DFT results

## SnNi2S4 (Fd-3m, no. 227)
DFT-r2SCAN results
average volume per atom: 18.2 Å3/atom

## FeRb2H4 (I4/mmm, no. 139)
DFT-r2SCAN results
average volume per atom: 21.0 Å3/atom

## InNiCoZr (F-43m, no. 216)
DFT-r2SCAN results
average volume per atom: 15.6 Å3/atom

## Al5Cu2Co2Pt (C2/m, no. 12)
BEEF-vdW results
average volume per atom: 14.0 Å3/atom

## InGaTe2 (P3m1)
HSE06+D3 results
average volume per atom: 33.7 Å3/atom

## Cs2AsPS6 (Imm2, no. 44)
PET-MAD-S 1.6 (machine-learned potential) results
average volume per atom: 31.6 Å3/atom

## CoNb3Sb (P21/m, no. 11)
DFT-HSE06 results
average volume per atom: 17.5 Å3/atom

## Ta2Co (I4/mcm)
DFT-r2SCAN results
average volume per atom: 15.3 Å3/atom
measured: volume = 15.49 Å³/atom (diffraction)